ordered GaP₀.₈As₀.₂ [I4̄m2], (100) face, 7.8 Å slab by DFT-r2SCAN -> valence band maximum below the vacuum level 5.47 eV
GeP (germanium phosphide) [R3̄m], free-standing 2D crystal, 3L by r2SCAN+D3(BJ) -> calculated lowest direct band-gap energy E_dir 1.634 eV; vs measured: bulk GeP (C2/m): band gap 0.9 eV